PBE+U run on RbMnSe2O6 in P6_3mc finished: net magnetic moment = 0.4 μB/atom
PET-OMat-S (machine-learned potential) run on NbPt2Si3 in Pmc2_1 finished: lowest optical phonon at the zone centre (negative if imaginary) = 31.59 cm⁻¹
PBE+U run on Cs2KNiF5 in P4/mbm finished: largest spin moment on one atom = 1.780 μB
PBE run on MnFePtPd in P4mm, keeping the MnFePtNi lattice finished: density of states within about 0.2 eV of the Fermi level = 0.683 states/eV per atom, mean Fermi velocity = 4.163 10⁵ m/s, spin polarisation near the Fermi level = -29.06 %, largest spin moment on one atom = 3.456 μB
HSE06@PBE run on ordered Ga1.5Al0.5O3 in R3, -0.75% uniaxial deformation along [0001] finished: calculated band gap = 5.1 eV; vs measured: Ga1.5Al0.5O3 (alloy, monoclinic beta, C2/m): band gap = 5.15 eV (film, XPS energy loss onset)
HSE06@PBE run on WMoTe4 in P-3m1, -1.5% biaxial strain in the (0001) plane finished: calculated band gap = 1.0 eV
LDA run on CuHg3 in I4/mmm finished: density of states within about 0.2 eV of the Fermi level = 0.318 states/eV per atom, mean Fermi velocity = 10.32 10⁵ m/s
MACE-MPA-0 (machine-learned potential) run on Hf4ZrC2N3 in Imm2 finished: bulk modulus = 273 GPa
PBE run on NbMoS2Se2 in P3m1 finished: density of states within about 0.2 eV of the Fermi level = 0.471 states/eV per atom
vdW-DF run on MoCrSe6 in Pm finished: calculated band gap = 0.0 eV
r2SCAN+D3(BJ)-ATM run on β-InSe, under biaxial strain of -4.5% in the (0001) plane, other dimensions fixed finished: hole mass (harmonic mean over directions) = 0.315 m_e, energy relative to the unstrained cell = 38.26 meV/atom, mean in-plane stress, positive in tension = -5.020 GPa; vs measured: unstrained InSe (3-layer polytype, R3m): hole mass = 0.73 m_e (in the basal plane, photoluminescence of acceptor levels)
PBE run on TiTaAlC in P-3m1 finished: density of states within about 0.2 eV of the Fermi level = 0.271 states/eV per atom
HSE06 run on Sc2Ge2Se5 in P-3m1 finished: calculated smallest direct gap = 1.181 eV
PBEsol run on Ruddlesden-Popper Ba2SnO4 in I4/mmm finished: volume = 16 Å³/atom; vs measured: volume = 16.17 Å³/atom (diffraction)
PBE+D3(BJ) run on Sb2Te2S in R3m finished: lowest optical phonon at the zone centre (negative if imaginary) = 51.86 cm⁻¹
PBE run on CoNiAl2 in P4/mmm, at 6 gigapascals finished: volume = 11 Å³/atom
PBE+D3(BJ) run on InGaSeTe in P-3m1 (remark: without LO-TO splitting) finished: highest zone-center phonon frequency = 248 cm-1
PBE run on MoTe2, two-dimensional crystal, in-plane strain: +1%, biaxial finished: ionization energy = 4.9 eV
r2SCAN run on simple cubic Bi, at 0.5 gigapascals finished: bulk modulus = 54 GPa; vs measured: Bi (R-3m) at ambient pressure: bulk modulus = 31.5 GPa (300 K)
PW91 run on LuNbO4 in Cmmm finished: hole mass (harmonic mean over directions) = 3.442 m_e
PBEsol run on CdZnHf2O6 in R3 finished: formation energy = -2.6 eV/atom
PBE run on Ba3Fe3In2 in P63/mmc finished: largest spin moment on one atom = 2.360 μB
PBE run on GaFeO3 in R32 (remark: not the ground state) finished: net magnetic moment = 1.0 μB/atom; vs measured: GaFeO3 (orthorhombic Pc2_1n, Pna21): saturation moment per atom = 0.09 μB (ceramic, 5 K, vibrating sample magnetometry)
PBE run on CuGa2Al3O8 in P1 finished: formation energy = -2.2 eV/atom
r2SCAN run on Cs2SrV4O12 in P4/mmm, +3% uniaxial deformation along [001] finished: lattice constant a = 7.872 Å, lattice constant c = 5.797 Å, density = 3.463 g/cm³, mean distance to the nearest neighbour = 1.900 Å, shortest distance from Sr to its first shell of neighbours = 2.634 Å, longest distance from Sr to its first shell of neighbours = 2.634 Å; vs measured: unstrained Cs2SrV4O12 (P4/mmm): a = 7.918, c = 5.578 Å (diffraction)
r2SCAN run on orthorhombic LiMgN, -4.5% biaxial strain parallel to (100) finished: calculated smallest direct gap = 2.708 eV; vs measured: unstrained LiMgN (alloy, Fm-3m): band gap = 3.3 eV
LDA (VWN) run on ordered CdSe0.5Te0.5, two-dimensional crystal finished: calculated band gap = 0.0 eV
PBE run on YRe2SiC in Cmcm, at 2 GPa finished: lattice constant a = 3.930 Å, lattice constant b = 10.87 Å, lattice constant c = 7.260 Å, density = 10.74 g/cm³, mean distance to the nearest neighbour = 2.200 Å, shortest distance from Y to its first shell of neighbours = 2.714 Å
PBE run on Ti3NbB4 in Pm finished: formation energy = -0.8 eV/atom
PBEsol run on HfWO5 in I4mm, at 6 gigapascals finished: volume = 18 Å³/atom
PBE run on cubic VC finished: density = 5.773 g/cm³, mean distance to the nearest neighbour = 2.084 Å, lattice constant a = 4.168 Å, mean distance from the V site to its 6 nearest neighbours = 2.084 Å; vs measured: density = 5.77 g/cm³ (specific gravity), a = 4.18 Å (NaCl type)
vdW-DF-cx run on wurtzite GaP in P63mc, at 2 GPa finished: volume = 20 Å³/atom; vs measured: GaP (F-43m) at ambient pressure: volume = 20.24 Å³/atom (diffraction)